| crystal | symmetry | case | functional | remark | electron effective mass [m_e] | experiment |
|---|---|---|---|---|---|---|
| Co8P8Te5Se3 | P1 | -1% biaxial strain in the (001) plane | DFT-PBEsol | - | 1.50 | - |
| Tl2Rb2TeSe | C2/c | - | DFT-r2SCAN | - | 0.45 | - |
| AuGaS2 | P42/m, No. 84 | - | DFT-PBEsol | - | 0.99 | - |
| SrTiO3 | Amm2, No. 38 | - | AM05 | - | 0.57 | SrTiO3 (Pm-3m): electron mass = 1.5 mₑ (a cyclotron mass, at a low temperature, by quantum oscillations, on electron-doped single crystals) |
| C12H16Cl4N2O6Pt | P-1, No. 2 | pressurized to 8 GPa | r2SCAN+SOC | - | 1.26 | - |
| MgZnTe2O8 | P2, No. 3 | - | rSCAN | - | 0.32 | - |
| Mg2Zn2S3Se | R3m | - | DFT (LDA) | - | 0.18 | - |
| Pb2ScTaO6 | P4/mmm | - | DFT-PBEsol | doubtful | 0.44 | - |
| Cs2PdF3Cl | Amm2, No. 38 | - | vdW-DF2 | doubtful | 2.33 | - |
| FrKLuAgCl6 | F-43m | - | TM | - | 0.36 | - |
| LiH3O2 | C2/m, No. 12 | -0.75% equibiaxial strain in (001) | rev-vdW-DF2 | - | 0.56 | - |
| Hf3ZrS6Se2 | C2/m, No. 12 | - | vdW-DF | doubtful | 0.63 | - |
| YbBiO4 | I41/amd | - | DFT-r2SCAN | - | 0.24 | - |
| Sr2C3 | Pnnm, No. 58 | - | DFT (LDA) | - | 0.58 | - |
| Sn2GeSiO8 | I-4, No. 82 | with the lattice vectors of Ti2GeSiO8 | DFT-r2SCAN | - | 0.29 | - |
| LuF3 | P63/mmc, No. 194 | - | DFT-r2SCAN | - | 0.45 | - |
| KRbCd2Rh2Cl12 | C2 | - | DFT-PBEsol | doubtful | 5.05 | - |
| CaB2Te4 | I4/m, No. 87 | - | DFT-PBEsol | doubtful: the gap is so narrow that the bands may be inverted | 0.45 | - |
| calcite-type MnCO3 | - | uniaxial strain ∥ [0001]: +1% | DFT-PBEsol | - | 1.46 | - |
| Tl2MgBr2Cl2 | I4/mmm, No. 139 | - | DFT-PBEsol | - | 0.44 | - |
| Mg6Se5S | P-62m, No. 189 | - | DFT-r2SCAN | - | 0.38 | - |
| C10H10F6IN2P | C2/m, No. 12 | - | r2SCAN+rVV10+SOC | - | 2.40 | - |
| Zn2Si2P3Sb | C2, No. 5 | with the lattice vectors of Zn2Si2P3As | DFT-r2SCAN | - | 0.31 | - |
| ICl3 | P-1 | at 0.5 GPa | r2SCAN+rVV10 | - | 0.65 | - |
| YSb2O4Cl | P4/mmm, No. 123 | - | DFT-r2SCAN | - | 0.29 | - |
| CdI2-type NiO2 | - | uniaxial strain ∥ [1-100]: -0.8% | HSE06+D3 | doubtful | 0.85 | - |
| In2Ga2P3As | Pm | - | DFT-r2SCAN | - | 0.08 | - |
| Rb5LiSbAs | R3m, No. 160 | - | DFT-PBEsol | - | 0.13 | - |
| In3ScO6 | R-3, No. 148 | +5.4% shear, axes [11-20] and [0001] | DFT-r2SCAN | - | 0.27 | - |
| SrCuTeF | P4/nmm, No. 129 | - | DFT-PBEsol | - | 0.33 | - |
| Al4SiO4 | Cmc21, No. 36 | - | DFT-PBEsol | - | 0.33 | - |
| Ga7N2P2As3 | Cm, No. 8 | - | DFT-r2SCAN | - | 0.09 | - |